MACE-MPA-0 (machine-learned potential) gives Mo2CrPtN in P4/mmm a lowest zone-center optical phonon frequency (negative if imaginary) of 90.94 cm-1.
DFT-r2SCAN gives CdPtF6 in P-31c (on the lattice of ZnPtF6) (remark: doubtful) a harmonic average of the effective mass of holes over crystal directions of 4.940 m0.
DFT-PBEsol predicts that PtCu3 in Pmm2 has an enthalpy of formation of -0.09 eV atom⁻¹. In experiments on PtCu3 (Pm-3m), the formation enthalpy is -43.19 kJ/mol (powder, direct synthesis calorimetry).
PET-OMat-S (machine-learned potential) gives HfSb in Cmcm a relative energy vs. the P63/mmc polymorph of -109.1 meV per atom.
DFT-HSE06 predicts that α-nickel molybdate ((001) in-plane biaxial strain of +2.4%) (remark: doubtful) has a me* of 3.80 m0.
DFT-HSE06 predicts that Ta6O in C2/m (at 9 GPa) has a calculated Eg of 0.00 eV.
DFT-r2SCAN predicts that CrB-type scandium monosilicide in Cmcm ((100) in-plane biaxial strain of +3%) has a volume of 18.9 Å³/atom.
DFT-PBEsol predicts that Cs2CdF4 in I4/mmm has a Hill shear modulus of 14.30 GPa, a VRH Young's modulus of 38.03 GPa, an elastic stiffness constant C11 of 69.18 GPa, an elastic stiffness constant C12 of 19.99 GPa, an elastic stiffness constant C13 of 23.52 GPa and an elastic stiffness constant C33 of 62.08 GPa.
DFT-PBEsol gives SrMg2Ta2O8 in R3m a me* of 0.48 m0.
SevenNet-l3i5 (machine-learned potential) predicts that Mg2Fe3Ga in R-3m has a Hill shear modulus of 41.88 GPa, a VRH Young's modulus of 108.5 GPa, an elastic stiffness constant C11 of 146.2 GPa, an elastic stiffness constant C12 of 57.93 GPa, an elastic stiffness constant C13 of 56.63 GPa and an elastic stiffness constant C33 of 160.4 GPa.
vdW-DF3-opt2 predicts that Pd2AuCuSn4 in P312 (remark: doubtful: it includes the strain energy of another functional's geometry) has an enthalpy of formation of -0.30 eV atom⁻¹.
r2SCAN-L gives hexagonal MnNiSi a D(E) averaged from about 0.2 eV below to about 0.2 eV above EF of 0.503 states/eV per atom, a spin polarization P close to the Fermi level of 5.10 % and a largest atomic spin magnetic moment of 2.594 Bohr magnetons.
OFR2 predicts that rock salt neptunium monoselenide has a volume of 23.8 Å³/atom.
DFT (LDA) predicts that Fe7Ni3 in C2/m has a magnetic moment per atom of 1.48 Bohr magnetons per atom. Measurements on Fe0.7Ni0.3 (alloy) find a saturation moment per atom of 2.272 μB (2 K, mean moment, mainly bcc with minor fcc before annealing).
DFT (LDA) gives TiHf2S5Se in Cm (remark: doubtful: it includes the strain energy of another functional's geometry) an enthalpy of formation of -1.62 eV atom⁻¹.
r2SCAN+D3(BJ) predicts that NbPt3S4Se4 in P3m1 (pressure: 1 GPa) has an a-axis lattice constant of 3.587 Å, a unit cell dimension c of 21.41 Å, a ρ of 7.813 g/cm³, an average distance from each atom to its closest neighbor of 2.468 Å and an average Nb-site bond length (6 nearest neighbors) of 2.516 Å.
DFT-r2SCAN predicts that Rb2NaTa3S9 in P-3m1 has a D(E) averaged from about 0.4 eV below to about 0.4 eV above EF of 0.284 states/eV per atom.
DFT-PBEsol gives ordered Ga2.5Al0.5NAs2 in Cm (+3% [001] uniaxial strain) a D(E) averaged from about 0.4 eV below to about 0.4 eV above EF of 0.047 states/eV per atom, an E_strain of 6.220 meV per atom and a σ_uniaxial (tensile > 0) of 3.693 GPa.
DFT-r2SCAN predicts that SbIn3S6 in P21/m has an a-axis lattice constant of 10.77 Å, a b-axis lattice constant of 3.879 Å, a unit cell dimension c of 12.63 Å, a ρ of 4.564 g/cm³, an average distance from each atom to its closest neighbor of 2.508 Å and a β (conventional cell) of 114.8 degrees.
DFT-r2SCAN predicts that Mo6Co7 in R-3m (+1.6% [0001] uniaxial strain) has a D(E) averaged from about 0.4 eV below to about 0.4 eV above EF of 1.098 states/eV per atom, a spin polarization P close to the Fermi level of -22.09 %, a largest atomic spin magnetic moment of 1.832 Bohr magnetons, an E_strain of 2.907 meV per atom and a σ_uniaxial (tensile > 0) of 4.567 GPa.
DFT-HSE06 predicts that Ca8Te3SeF8 in C2/m has a calculated direct band gap of 2.529 eV.
SevenNet-0 (machine-learned potential) predicts that Ti3GeO in Pm-3m has a longitudinal wave velocity of the polycrystalline aggregate of 6.197 km/s, a transverse sound velocity vt of the polycrystalline aggregate of 3.127 km/s and a Debye temperature derived from elastic moduli of 440.6 K.
DFT-PBEsol gives Ni2Cu2InBi in P-6m2 (remark: without LO-TO splitting) a maximum zone-center phonon frequency (no LO-TO splitting) of 202 cm-1.
evGW0@r2SCAN gives C2H2N2O in Pnma a calculated Eg of 7.98 eV.